Calculated properties

formula; symmetry; system; functional; remark; result; expt.
LaMnRhO4; P21; -; r2SCAN+U; -; "largest atomic moment 4.14 μB; magnetisation 0.00 T; lead of parallel spins over the best other order -75 meV per magnetic atom"; -
Li2CuVO4 (lithium copper vanadium oxide); Pna2_1, no. 33; -; r2SCANh; -; "calculated least direct gap 2.35 eV; density 3.70 g/cm³; energy above competing phases 23 meV/atom"; -
FeVO3; R-3; -; r2SCAN+U; -; "largest atomic moment 3.87 μB; magnetisation 0.69 T; lead of parallel spins over the best other order -182 meV per magnetic atom"; FeVO3 (phase not stated): saturation moment per atom 0.03 μB (4.2 K, at 11 kG, weak net moment, vibrating coil magnetometer)
Y4CoSi2 (yttrium cobalt silicide); Pnma, no. 62; -; r2SCAN meta-GGA; -; volume 23.3 Å³ per atom; -
intermetallic Y2Co3Al; R-3m, no. 166; -; r2SCAN meta-GGA; -; magnetic moment 0.66 μB per atom; -
1T'-TaTe2; C2/m; -; r2SCAN+rVV10; -; calculated band gap 0.00 eV; band gap 0 eV (metallic, no gap)
CoPd5Si3 (cobalt palladium silicide); Amm2, no. 38; (102) facet, without spin polarization; DFT (PBEsol); -; surface energy 1.65 J/m²; -
PtHfIrO6 (platinum hafnium iridium oxide); Pm, no. 6; -; r2SCAN meta-GGA; the magnetic order is undecided; magnetic moment 0.02 μB per atom; -